DFT results

## RbAl3TeO8 (R-3m)
r2SCAN+rVV10 results
magnetization M: 0.00 μ_B/atom

## Y2Pt3Al2 (No. 55)
DFT-r2SCAN results
magnetization M: 0.00 μ_B/atom

## CaBe2B2O6 (No. 5)
a learned potential, on a structure that the potential relaxed and DFT didn't results
volume of the MLFF-optimized structure without DFT optimization: 8.26 A^3/atom
formation energy from a machine-learning potential on its own relaxed structure without DFT relaxation: -2.970 eV atom⁻¹
machine-learned force field energy above the hull of competing phases (MLFF-optimised geometry, not optimised by DFT): 128 meV/atom

## Pb10Si6O21Cl2 (No. 176)
r2SCAN+rVV10 results
formation enthalpy: -2.16 eV atom⁻¹

## ScHfGe4 (No. 38)
DFT-r2SCAN results
magnetization M: 0.00 μ_B/atom

## Hf2FeCoSb2 (I-42d)
DFT-PBE results
magnetization M: 0.17 μ_B/atom

## V2OBr2 (No. 139)
r2SCAN+U results
ρ: 4.31 g/cm³
energy above the lowest-energy combination of other phases: 189 meV/atom

## Na3WO3F3 (No. 146)
DFT-r2SCAN results
cell volume per atom: 13.2 A^3/atom

## YPd2Ge2 (No. 139)
DFT-r2SCAN results
ρ: 8.16 g/cm³
E_coh: 4.85 eV atom⁻¹
electronic density of states at the Fermi level N(EF): 0.47 per eV per atom

## RbAgSiP2 (No. 66)
DFT-r2SCAN results
formation enthalpy: -0.39 eV atom⁻¹

## Ag2NdO4 (No. 88)
DFT-PBE results
remark: 4f moments left out
magnetization M: 0.10 μ_B/atom

## Ca2BeP2 (No. 57)
r2SCAN+rVV10 results
ρ: 2.44 g/cm³
energy above the lowest-energy combination of other phases: 8 meV/atom
E_coh: 4.23 eV atom⁻¹

## Li2BeSiS4 (No. 82), ion: Li, by: vacancy, directions: 1
r2SCAN (on a learned potential's structures, which DFT didn't relax again where its forces were small, with any size correction from that potential's own relaxations) results
Li migration energy Em (vacancy mechanism): 0.28 eV

## Be3SbN3 (No. 147)
r2SCAN+rVV10 results
formation enthalpy: -0.64 eV atom⁻¹

## LiCuS (No. 72)
DFT-HSE06 results
theoretical bandgap: 2.57 eV
experiment: LiCuS (phase not stated): optical gap = 2.5 eV (forbidden direct transition assumed, sputtered film, optical transmission and reflection)

## ScTi2H4 (No. 227)
DFT-PBEsol results
magnetization M: 0.14 μ_B/atom

## Gd3Ag2AuAl3 (No. 189)
DFT-r2SCAN results
formation enthalpy: -0.53 eV atom⁻¹

## LiTi4MnBi2 (No. 140)
DFT-r2SCAN results
remark: the magnetic order is undecided
magnetization M: 0.00 μ_B/atom

## Ta2VFe3 (No. 194)
DFT-r2SCAN results
formation enthalpy: -0.14 eV atom⁻¹

## vanadium(II) fluoride (No. 164)
r2SCAN+rVV10 results
energy above the lowest-energy combination of other phases: 101 meV/atom

## Na3GdO3 (No. 162)
DFT-r2SCAN results
formation enthalpy: -2.10 eV atom⁻¹

## K3La5As6 (No. 146)
r2SCAN+rVV10 results
cell volume per atom: 29.0 A^3/atom

## lithium zinc antimonide (No. 216)
DFT-HSE06 results
theoretical min. direct gap: 1.57 eV

## Sr2Sb2O2S3 (P2/c)
DFT-HSE06 results
theoretical bandgap: 2.16 eV
experiment: Sr2Sb2O2S3 (P21/c): band gap = 2.44 eV (powder, diffuse reflectance)